DFT results

1. ordered V3Sn0.5Ge0.5 [Pm-3]: GGA-PBEsol density of states within about 0.4 eV of the Fermi level 1.301 states/eV per atom
2. Ru2InSn [P4/mmm], neutral Ru-on-In antisite, 32-atom cell: r²SCAN density of states within about 0.4 eV of the Fermi level 0.565 states/eV per atom
3. YPd6Ga4 [P-6m2], Hg_Ga center (9-fold site), substituted fraction x = 1/12: AM05 density of states within about 0.4 eV of the Fermi level 0.408 states/eV per atom
4. Sr6PtBi2 [P-62m]: HSE density of states within about 0.4 eV of the Fermi level 0.489 states/eV per atom
5. W2C [Pbcn], P substituting for C, 1 in 8: r²SCAN density of states within about 0.4 eV of the Fermi level 0.490 states/eV per atom
6. WPt14Pd [P4/mmm], Ni_Pt center (site 1 of 5), substituted fraction x = 1/28: GGA-PBEsol density of states within about 0.4 eV of the Fermi level 1.234 states/eV per atom, spin polarisation near the Fermi level -3.95 %, largest spin moment on one atom 0.615 μB
7. SrMg2PtIn [I4mm]: GGA-PBEsol density of states within about 0.4 eV of the Fermi level 0.525 states/eV per atom
8. RuSnPb [Ima2]: HSE density of states within about 0.4 eV of the Fermi level 0.507 states/eV per atom, shear modulus (Hill average) 58.39 GPa, Young's modulus (Hill average) 150.7 GPa, highest zone-centre vibration of the computed cell 210.8 cm⁻¹, energy of mixing from RuSn2 and RuPb2 in the I4/mcm structure 18.53 meV/atom, Poisson's ratio (Hill average) 0.290
9. NbMoSe2Te2 [P-6m2], Mo_Te^{0} center, supercell size: 24 atoms: LDA density of states within about 0.4 eV of the Fermi level 0.564 states/eV per atom
10. SrPd6Si4 [P-6m2], neutral Pd vacancy (11-fold site), 33-atom cell: r²SCAN density of states within about 0.4 eV of the Fermi level 0.363 states/eV per atom
11. TaWMoCo9 [R3m]: r²SCAN+SOC density of states within about 0.4 eV of the Fermi level 0.835 states/eV per atom
12. Hf2ZrVS8 [P2/m], P_S center (next to 2 Hf and 1 V), substituted fraction x = 1/16: vdW-DF-cx density of states within about 0.4 eV of the Fermi level 0.211 states/eV per atom, spin polarisation near the Fermi level 61.11 %, net spin moment of the cell 1.004 μB, largest spin moment on one atom 1.101 μB
13. MgTiGa2 [P4/mmm], neutral Ti vacancy, 32-atom cell: r²SCAN-L density of states within about 0.4 eV of the Fermi level 0.418 states/eV per atom
14. Mg5Ni [P-62m], neutral Mg-on-Ni antisite, 36-atom cell: HSE density of states within about 0.4 eV of the Fermi level 0.316 states/eV per atom
15. YNbN2 [Pnma]: OFR2 density of states within about 0.4 eV of the Fermi level 0.274 states/eV per atom
16. Mg4La2PdAu [Amm2], Pt_Au center, substituted fraction x = 1/4: AM05 density of states within about 0.4 eV of the Fermi level 0.616 states/eV per atom
17. BaPdSbO6 [P312], H_i^{0} center, supercell size: 27 atoms: HSE03 density of states within about 0.4 eV of the Fermi level 0.434 states/eV per atom
18. RhGa4Al [I4/mcm]: BEEF-vdW density of states within about 0.4 eV of the Fermi level 0.385 states/eV per atom
19. Sc10Sb5As3Se2 [Pm]: HISS density of states within about 0.4 eV of the Fermi level 0.219 states/eV per atom, energy of mixing from Sc5Sb4Se and Sc5As4Se in the I4/m structure 25.55 meV/atom
20. RuIrO4 [Cmmm], Cl_O center (next to 2 Ir and 1 Ru), substituted fraction x = 1/16: HISS density of states within about 0.4 eV of the Fermi level 0.255 states/eV per atom
21. FeCo8Ni [Pm], Zn substituting for Fe, 1 in 4: r²SCAN density of states within about 0.4 eV of the Fermi level 0.808 states/eV per atom, spin polarisation near the Fermi level -69.23 %, net spin moment of the cell 67.43 μB, largest spin moment on one atom 2.899 μB
22. La2Pd5P2 [P4/mmm]: HSE density of states within about 0.4 eV of the Fermi level 0.204 states/eV per atom
23. fct CoPt: HSE (remark: doubtful: it relaxed to a cell whose proportions differ from the given one's by over 8%) density of states within about 0.4 eV of the Fermi level 0.298 states/eV per atom, spin polarisation near the Fermi level -35.99 %, largest spin moment on one atom 2.466 μB [measured: ordered moment = 1.7 μB (for Co, on a powder)]
24. Sc4AuGa3 [P4/mmm], neutral Au-on-Ga antisite (site 1 of 2), 32-atom cell: OFR2 density of states within about 0.4 eV of the Fermi level 0.650 states/eV per atom